Formula	Symmetry	Case	Functional	Result	measured
CaCl₂	I4/m, #87	-	DFT-HSE06	formation enthalpy -2.57 eV per atom	CaCl2 (Pnnm): formation enthalpy -795.8 kJ/mol
BaSi₂B₂O₈	P321, #150	-	DFT-r2SCAN	static relative permittivity 7.5	-
SrCd2O3	R3m	-	DFT-r2SCAN	mean atomic volume 16.8 Å3/atom	-
Li10MgSn6F36	P312	-	r2SCAN, of the electrons alone, at long wavelengths	birefringence δ 0.029; index of refraction 1.319	-
AuEr₃GeS₇	P6₃, #173	-	DFT-PBEsol	formation enthalpy -1.43 eV per atom	-
IrBe2	I4/mmm	-	DFT-PBEsol	D_calc 11.70 g/cm3; density of states at the Fermi energy 0.20 per eV per atom	-
RhBiS	Pca2₁, #29	-	DFT-r2SCAN	mean atomic volume 19.8 Å3/atom	-
SrSn2BrF5	P4mm	-	the Bethe-Salpeter equation (on r2SCAN's bands)	Bethe-Salpeter binding energy Eb of the first singlet exciton 0.255 eV; energy of the first bright exciton relative to the lowest singlet exciton 0.000 meV; energy spacing from the lowest singlet exciton (S1) to the first nondark one 0.000 meV; singlet–triplet exchange splitting of the lowest exciton 71.2 meV	-
Zn₂SrN₂	P3̄m1, #164	-	r2SCAN+rVV10	highest zone-centre vibrational wavenumber excluding the longitudinal-optical (LO) shift 476 cm^-1; frequency ω of the phonon with the highest Raman intensity 476 cm^-1; differential Raman cross-section per unit volume of the most intense peak above 50 cm⁻¹ 311.5 10⁻⁹ per cm and steradian; total Raman dS/dΩ (non-LO modes with ω > 50 cm⁻¹) 675.3 10⁻⁹ per cm and steradian; area of the most intense Raman band as a percentage of the total spectral area 46 %	-
Li₂Te	P4̄3m, #215	-	DFT-r2SCAN	mean atomic volume 22.0 Å3/atom	Li2Te (Fm-3m): volume 22.93 Å³/atom (diffraction)
RuRe₂V₂Si	Cmmm, #65	-	DFT-r2SCAN	mean atomic volume 13.3 Å3/atom	-
CsIO₃	Pmn2₁, #31	-	DD-r2SCANH with spin-orbit coupling	calculated band gap 5.19 eV	CsIO3 (R3m): band gap 4.2 eV (powder)
PdCsH₄	P4/mmm, #123	-	r2SCAN+rVV10	D_calc 5.26 g/cm3; E_compound − E_competing phases 71 meV per atom; cohesion energy 2.60 eV per atom; density of states at the Fermi energy 0.07 per eV per atom	-
Hg₂P₃Cl	C2/c, #15	-	r2SCAN+rVV10	net magnetization 0.00 μB/atom	-
NiBeN	P6̄m2, #187	-	DFT-r2SCAN	formation enthalpy -0.47 eV per atom	-
ReNaN₂	P6₃/mmc, #194	-	DFT-r2SCAN	formation enthalpy -0.47 eV per atom	-
Li4Al3Ge3O12I	P-43n	-	DFT-r2SCAN	D_calc 3.23 g/cm3; E_compound − E_competing phases -6 meV per atom; cohesion energy 5.20 eV per atom	-
TiPbBa₂O₆	R3̄m, #166	-	DFT-HSE06	calculated smallest valence-to-conduction band separation at the same k-point 2.43 eV; bandgap calculated with spin–orbit coupling (SOC) 2.42 eV	-
ThOSe	P4/nmm, #129	-	DFT-HSE06	calculated band gap 1.57 eV	band gap 1.65 eV (single crystal, single-crystal optical absorption)
InZr₂C MAX phase	-	-	phonons alone in PBEsol, at 300 K	electronic mean free path ℓ at T = 300 K 15.0 nm	-
ZrNiAl	P-62m	wavelength: 633, thickness: 10	DFT-r2SCAN	minimum plasma energy over polarizations 1.22 eV; spectral reflectance at 633 nm 61 %; localised surface plasmon Q factor (−ε1/ε2) for 633 nm light 0.00; L* 80; a* (+ red, − green) 0.00; color coordinate b* 2	-
LaWN3	Pna21	-	DFT-r2SCAN	mean atomic volume 13.0 Å3/atom	-
NiSrSb	Pnma, #62	-	DFT-r2SCAN	net magnetization 0.00 μB/atom	-
NaAuS₂H₂	C2, #5	window: 120 400	DFT-r2SCAN	absolute Raman efficiency of the dominant line in the 120–400 cm⁻¹ window 476.5 10⁻⁹ per cm and steradian; differential Raman cross-section per unit volume summed over all non-LO lines between 120 and 400 cm⁻¹ 1209.8 10⁻⁹ per cm and steradian; Raman area ratio A_peak/A_total (strongest peak within 120–400 cm⁻¹ over full spectrum) 13 %; highest zone-centre vibrational wavenumber excluding the longitudinal-optical (LO) shift 2486 cm^-1	-